1. CuN3 (space group I41/a): r²SCAN+D3 (remark: of the electrons alone, at long wavelengths) refractive index 2.50, birefringence 0.974
2. cubic Lu2O3: RPBE formation energy -3.35 eV per atom; vs experiment: formation enthalpy -1877 kJ/mol, or -3.891 eV/atom (powder, 298.15 K, assessed combustion calorimetry)